Calculated properties

r²SCAN+U ΔSCF, scaled to measurement run on MgCa3Te4 [R-3m] finished: estimated lowest 4f→5d absorption energy of Ce³⁺ = 2.51 eV
r²SCAN+U ΔSCF, scaled to measurement run on Sr3B2S6 [R-3c] finished: estimated lowest 4f→5d absorption energy of Ce³⁺ = 2.94 eV
PBEsol ΔSCF, scaled to measurement run on Ca3HfSi2O9 [P21/c] finished: estimated lowest 4f→5d absorption energy of Ce³⁺ = 3.37 eV
r²SCAN+U ΔSCF, scaled to measurement run on LiLuCl4 [P2/c] finished: estimated lowest 4f→5d absorption energy of Ce³⁺ = 3.66 eV
r²SCAN+U ΔSCF, scaled to measurement run on Ba2Zn2As2O11Te [P21/c] finished: estimated lowest 4f→5d absorption energy of Ce³⁺ = 4.14 eV
r²SCAN+U ΔSCF, scaled to measurement run on Gd3B2O9H3 [Cc] finished: estimated lowest 4f→5d absorption energy of Ce³⁺ = 4.03 eV
PBEsol ΔSCF, scaled to measurement run on Gd2SiO5 [Pnma] finished: estimated lowest 4f→5d absorption energy of Ce³⁺ = 3.25 eV
PBEsol ΔSCF, scaled to measurement run on CaSbF5 [Cc] finished: estimated lowest 4f→5d absorption energy of Ce³⁺ = 4.33 eV